Computed values

half-Heusler zirconium nickel stannide [#216] | rev-vdW-DF2 | lattice parameter a 6.112 Å; vs experimental value: a = 6.108 Å (laboratory powder XRD)
Rb$_{2}$Zn$_{3}$(SeO$_{3}$)$_{4}$ [#14], single point on the r2SCAN geometry | CAM-B3LYP | computed minimum vertical gap between the valence and conduction bands 8.79 eV
ErPdBi [#216] | rev-vdW-DF2 | lattice parameter a 6.639 Å; vs experimental value: a = 6.595 Å (300 K, powder X-ray diffraction)
brannerite-type MgV2O6 [C2/m] | revPBE (remark: it relaxed far from the starting structure) | lattice parameter a 10.401 Å | lattice constant b 3.149 Å | c lattice constant 10.342 Å | ∠(a, c) 107.84 °; vs experimental value: a = 9.28, b = 3.501, c = 6.731 Å (powder, X-ray diffraction, on the paper's own axes)